First-principles data

r2SCAN meta-GGA gives ScCuSe2 (space group C2/m) a length of lattice vector a of 14.29 angstrom, a lattice parameter b of 3.903 angstrom, a c lattice constant of 6.725 angstrom, a density of 5.312 g/cm³, a mean nearest-neighbour distance of 2.491 angstrom and a β angle of the conventional unit cell of 117.4 deg. As measured, ScCuSe2 (trigonal, P-3) has a density of 5.39 g/cm³ (X-ray).
HSE06 hybrid DFT predicts that AgAlCdTe₃ (space group #8) has a length of lattice vector a of 14.93 angstrom, a lattice parameter b of 4.453 angstrom, a c lattice constant of 6.482 angstrom, a density of 5.389 g/cm³, a mean nearest-neighbour distance of 2.676 angstrom and a β angle of the conventional unit cell of 115.7 deg.
r2SCAN meta-GGA predicts that AsNb (space group #109) has a length of lattice vector a of 3.455 angstrom, a c lattice constant of 11.78 angstrom, a density of 7.931 g/cm³, a mean nearest-neighbour distance of 2.624 angstrom and an average bond length from Nb to its 6 closest atoms of 2.627 angstrom. When it is measured, a = 3.453, c = 11.672 Å and the density is 7.93 g/cm³ (tetragonal).
r2SCAN meta-GGA gives ordered Mg₀.₄Cd₀.₆S (space group #160) (-0.75% equibiaxial strain in (0001)) a length of lattice vector a of 4.066 angstrom, a c lattice constant of 50.45 angstrom, a density of 3.767 g/cm³, a mean nearest-neighbour distance of 2.481 angstrom, a shortest Cd–X distance (X in the first shell) of 2.525 angstrom and a longest Cd bond length in the first coordination shell of 2.542 angstrom.
rVV10 predicts that HfS₃TeZr (space group #156) has a length of lattice vector a of 3.756 angstrom, a c lattice constant of 12.21 angstrom, a density of 5.492 g/cm³ and a mean nearest-neighbour distance of 2.636 angstrom.
GGA-PBEsol gives Cd₂MgS₃ (space group #156) (+2.4% equibiaxial strain in (0001)) a length of lattice vector a of 4.184 angstrom, a c lattice constant of 9.764 angstrom, a density of 3.874 g/cm³, a mean nearest-neighbour distance of 2.500 angstrom, a shortest Cd–X distance (X in the first shell) of 2.534 angstrom and a longest Cd bond length in the first coordination shell of 2.544 angstrom.
GGA-PBEsol predicts that CdSe₅Sn₄ (space group #87) has a length of lattice vector a of 9.299 angstrom, a c lattice constant of 5.928 angstrom, a density of 6.362 g/cm³ and a mean nearest-neighbour distance of 2.873 angstrom.
r2SCAN meta-GGA gives ordered W₀.₇₅Mo₀.₂₅Ta₂ (space group #71) (at 16 GPa) a length of lattice vector a of 4.505 angstrom, a lattice parameter b of 6.379 angstrom, a c lattice constant of 13.49 angstrom, a density of 17.95 g/cm³, a mean nearest-neighbour distance of 2.739 angstrom and a shortest W–X distance (X in the first shell) of 2.743 angstrom.
r2SCAN meta-GGA gives O₄RhScZn (space group #74) (-0.75% equibiaxial strain in (100)) a length of lattice vector a of 6.170 angstrom, a lattice parameter b of 6.110 angstrom, a c lattice constant of 8.343 angstrom, a density of 5.855 g/cm³, a mean nearest-neighbour distance of 1.997 angstrom and a shortest Rh–X distance (X in the first shell) of 2.065 angstrom.
r2SCAN meta-GGA predicts that half-Heusler AsIrZr has a length of lattice vector a of 6.124 angstrom, a density of 10.37 g/cm³, a mean nearest-neighbour distance of 2.652 angstrom and an average bond length from Zr to its 4 closest atoms of 2.652 angstrom.
HSE06 hybrid DFT predicts that HfSeH2 (space group R3m) has a length of lattice vector a of 3.473 angstrom, a c lattice constant of 13.69 angstrom, a density of 9.037 g/cm³ and a mean nearest-neighbour distance of 2.166 angstrom.
r2SCAN meta-GGA predicts that NbVFe (space group Imma) (-2.4% biaxial strain in the (010) plane) has a length of lattice vector a of 4.779 angstrom, a lattice parameter b of 5.157 angstrom, a c lattice constant of 6.493 angstrom, a density of 8.288 g/cm³, a mean nearest-neighbour distance of 2.505 angstrom and a shortest Nb–X distance (X in the first shell) of 2.733 angstrom.
HSE06 hybrid DFT predicts that InGa3P2As2 (space group P3m1) (at 1 GPa) has a length of lattice vector a of 3.988 angstrom, a c lattice constant of 13.16 angstrom, a density of 4.907 g/cm³, a mean nearest-neighbour distance of 2.412 angstrom, a shortest In–X distance (X in the first shell) of 2.491 angstrom and a longest In bond length in the first coordination shell of 2.624 angstrom.
r2SCAN meta-GGA gives AlScZr (space group #129) a length of lattice vector a of 3.124 angstrom, a c lattice constant of 12.90 angstrom, a density of 4.304 g/cm³ and a mean nearest-neighbour distance of 2.979 angstrom.
HSE06 hybrid DFT predicts that open-framework Si (Si24) (+0.5% equibiaxial strain in (010)) has a length of lattice vector a of 3.848 angstrom, a lattice parameter b of 10.67 angstrom, a c lattice constant of 12.75 angstrom, a density of 2.138 g/cm³, a mean nearest-neighbour distance of 2.343 angstrom and a shortest Si–X distance (X in the first shell) of 2.335 angstrom. Experiment gives Si (Cmcm) a = 3.818, b = 10.692, c = 12.637 Å (powder X-ray diffraction, on the paper's own axes). Experiment gives unstrained Si (Si24, Cmcm) a density of 2.163 g/cm³.
GGA-PBEsol gives HfNb₄ (space group #12) a length of lattice vector a of 13.78 angstrom, a lattice parameter b of 4.604 angstrom, a c lattice constant of 2.898 angstrom, a density of 10.04 g/cm³, a mean nearest-neighbour distance of 2.820 angstrom and a β angle of the conventional unit cell of 98.07 deg.
r2SCAN meta-GGA gives AgGaPt₂ (space group #69) a length of lattice vector a of 5.794 angstrom, a lattice parameter b of 5.795 angstrom, a c lattice constant of 7.310 angstrom, a density of 15.37 g/cm³, a mean nearest-neighbour distance of 2.745 angstrom and an average bond length from Ag to its 12 closest atoms of 2.796 angstrom.
r2SCAN+D3(BJ) predicts that 4H-S₂Sn (space group #186) (+3% equibiaxial strain in (0001)) has a length of lattice vector a of 3.768 angstrom, a c lattice constant of 11.62 angstrom, a density of 4.248 g/cm³, a mean nearest-neighbour distance of 2.599 angstrom, a shortest S–X distance (X in the first shell) of 2.599 angstrom and a longest S bond length in the first coordination shell of 2.600 angstrom. In experiments on unstrained S2Sn (4H, P63mc), a = 3.645 Å. In experiments on unstrained S2Sn (P-3m1), the density is 4.5 g/cm³ (288 to 298 K).
rVV10 predicts that ClFILa (space group #160) has a length of lattice vector a of 4.264 angstrom, a c lattice constant of 21.14 angstrom, a density of 4.793 g/cm³ and a mean nearest-neighbour distance of 2.823 angstrom.
GGA-PBEsol predicts that Zn2TeSe (space group Cm) (+1.6% biaxial strain in the (001) plane) has a length of lattice vector a of 15.24 angstrom, a lattice parameter b of 4.203 angstrom, a density of 4.640 g/cm³, a mean nearest-neighbour distance of 2.483 angstrom, a shortest Se–X distance (X in the first shell) of 2.413 angstrom and a strain component in the direction normal to (001) of -1.788 %.
HSE06 hybrid DFT predicts that BiK₃O₉Ta₂ (space group #164) has a length of lattice vector a of 5.703 angstrom, a c lattice constant of 6.990 angstrom, a density of 7.020 g/cm³, a mean nearest-neighbour distance of 2.162 angstrom, a shortest O–X distance (X in the first shell) of 1.978 angstrom and a longest O bond length in the first coordination shell of 2.075 angstrom.
r2SCAN meta-GGA gives ZrZnInAl (space group Pmmm) a length of lattice vector a of 4.131 angstrom, a lattice parameter b of 4.171 angstrom, a c lattice constant of 4.257 angstrom, a density of 6.755 g/cm³ and a mean nearest-neighbour distance of 2.935 angstrom.
r2SCAN meta-GGA predicts that Ba₂In₃Si (space group #38) has a length of lattice vector a of 10.37 angstrom, a lattice parameter b of 4.749 angstrom, a c lattice constant of 8.176 angstrom, a mean nearest-neighbour distance of 3.062 angstrom and an average bond length from In to its 3 closest atoms of 2.734 angstrom.
r2SCAN meta-GGA gives Cs₂PbS₄Zn₂ (space group #12) a length of lattice vector a of 15.96 angstrom, a lattice parameter b of 4.097 angstrom, a c lattice constant of 8.165 angstrom, a density of 4.843 g/cm³, a mean nearest-neighbour distance of 2.659 angstrom and a β angle of the conventional unit cell of 109.9 deg.
HSE06 hybrid DFT gives SSr (space group #160) a length of lattice vector a of 4.185 angstrom, a c lattice constant of 21.92 angstrom, a density of 3.586 g/cm³ and a mean nearest-neighbour distance of 3.013 angstrom. As measured, SSr (cubic, Fm-3m) has a density of 3.7 g/cm³ (288 K).
r2SCAN meta-GGA predicts that anatase (O₂Ti) has a length of lattice vector a of 3.778 angstrom, a c lattice constant of 9.584 angstrom, a density of 3.878 g/cm³, a mean nearest-neighbour distance of 1.933 angstrom, a shortest O–X distance (X in the first shell) of 1.933 angstrom and a longest O bond length in the first coordination shell of 1.986 angstrom. When O2Ti (I41/amd) is measured, a = 3.787, c = 9.547 Å (powder X-ray diffraction) and the density is 3.87 g/cm³ (anatase, specific gravity).
r2SCAN meta-GGA predicts that As₂In₄NSb (space group #160) has a length of lattice vector a of 4.193 angstrom, a c lattice constant of 41.87 angstrom, a density of 5.822 g/cm³ and a mean nearest-neighbour distance of 2.488 angstrom.
HSE06 hybrid DFT gives In3Ga4P6As (space group R3m) (-3% biaxial strain in the (0001) plane) a length of lattice vector a of 3.896 angstrom, a c lattice constant of 70.20 angstrom, a density of 4.772 g/cm³, a mean nearest-neighbour distance of 2.396 angstrom, a shortest As–X distance (X in the first shell) of 2.416 angstrom and a longest As bond length in the first coordination shell of 2.622 angstrom.
r2SCAN meta-GGA predicts that Co₂N (space group #58) has a length of lattice vector a of 4.202 angstrom, a lattice parameter b of 4.554 angstrom, a c lattice constant of 2.788 angstrom, a density of 8.209 g/cm³ and a mean nearest-neighbour distance of 1.861 angstrom. In the lab, it shows a = 4.606 Å (X-ray powder photographs, on the paper's own axes) and a density of 7.66 g/cm³ (X-ray density).
HSE06 hybrid DFT gives Cd₃S₂Se₄Zn₃ (space group #156) (uniaxial strain ε = +1.6% along [1-100]) a length of lattice vector a of 4.155 angstrom, a c lattice constant of 20.31 angstrom, a density of 5.051 g/cm³, a mean nearest-neighbour distance of 2.483 angstrom, a shortest Cd–X distance (X in the first shell) of 2.535 angstrom and a longest Cd bond length in the first coordination shell of 2.658 angstrom.
r2SCAN meta-GGA predicts that ClF₂Na (space group #194) has a length of lattice vector a of 3.683 angstrom, a c lattice constant of 11.42 angstrom, a density of 2.388 g/cm³ and a mean nearest-neighbour distance of 1.997 angstrom.
r2SCAN meta-GGA predicts that Co₃GaMg₂ (space group #166) (-2% equibiaxial strain in (0001)) has a length of lattice vector a of 4.799 angstrom, a c lattice constant of 12.17 angstrom, a density of 6.059 g/cm³, a mean nearest-neighbour distance of 2.544 angstrom, a shortest Ga–X distance (X in the first shell) of 2.456 angstrom and a longest Ga bond length in the first coordination shell of 2.456 angstrom.